First-principles data

[r2SCAN+rVV10] LiSrBi2Br (P4/nmm): ΔEf = -0.7 eV per atom
[DFT (r2SCAN)] Nb2CuBe2 (P4/mbm): magnetic moment per atom = 0.0 Bohr magnetons per atom
[DFT (r2SCAN)] GeB2O5 (Pna21): static dielectric constant = 4
[r2SCAN+rVV10] KLi6I7 (Cmc21) (remark: without LO-TO splitting): highest-frequency Γ mode without LO–TO splitting = 333 cm⁻¹
[derived from strained cells' stresses (r2SCAN+rVV10)] Na2ThSb2 (P-3m1), temperature: 600, carriers: holes, doping: 19: longitudinal sound velocity = 3.5 km s⁻¹
[DFT (r2SCAN)] InSCl (Pmmn): magnetic moment per atom = 0.0 Bohr magnetons per atom
[hybrid DFT (HSE06)] bismuth iodide (BiI3) (Pnma): theoretical minimum direct band gap = 2.55 eV [observed: BiI3 (R-3): smallest direct gap 1.96 eV (single crystal, spectroscopic ellipsometry)]
[optB86b-vdW] strontium hydride fluoride (SrHF) (F-43m): D_calc = 3.65 g/cm³, formation energy with respect to competing phases = 25 meV per atom
[DFT (PBEsol)] Th2CN (R-3m): PBEsol orientation-averaged coefficient of linear thermal expansion α at 300 K in the full quasiharmonic approximation = 5.5 ×10⁻⁶ K⁻¹, degree of compensation of positive thermal expansion by NTE modes at T = 300 K, calculated with PBEsol = 0.0 %, isochoric thermal pressure coefficient γV (PBEsol, 300 to 1000 K) = 2.75 MPa/K
[PBEsol, at 300 K with vibrations] B2 YbAu: finite-temperature volume V at 300 K (DFT-PBEsol, vibrations included) = 22.26 Å^3/atom [observed: volume 23.02 Å³/atom (diffraction)]
[Boltzmann equation in PET-MAD, on a structure that the potential relaxed and DFT didn't] LiGaF3 (P-31m), temperature: 300: average κL at 300 K (MLIP, BTE) = 3.86 W m⁻¹ K⁻¹, highest principal lattice thermal conductivity at 300 K from the Peierls–Boltzmann equation with a machine-learned force field = 4.35 W m⁻¹ K⁻¹, MLIP-BTE phonon thermal conductivity at 300 K, minimised over all directions = 3.61 W m⁻¹ K⁻¹, highest-to-lowest directional ratio of lattice thermal conductivity κl at 300 K obtained by solving the BTE with a machine learning potential (MLP) = 1.20, Tr(κL)/3 of the isotope-pure crystal at 300 K from the phonon Boltzmann equation with an ML interatomic potential = 3.87 W m⁻¹ K⁻¹, MLIP-BTE average phonon linewidth normalized by frequency at 300 K = 5.6 %
[DD-r2SCANH] lithium sodium carbonate (NaLiCO3) (P-62m): theoretical Eg = 9.3 eV
[r2SCAN+rVV10] cesium dibromochloride (CsBr2Cl) (Pmn21): magnetic moment per atom = 0.0 Bohr magnetons per atom
[DFT (r2SCAN)] LaYO2Se (P3m1): D_calc = 5.90 g/cm³, formation energy with respect to competing phases = 31 meV per atom, cohesive energy Ec = 6.63 eV per atom
[DFT (PBEsol)] rhombohedral BTO: D_calc = 6.10 g/cm³ [observed: BaTiO3 (perovskite, P4mm): density 6 g/cm³ (approximate)]
[DFT (r2SCAN)] Li2PtAl (F-43m): magnetic moment per atom = 0.0 Bohr magnetons per atom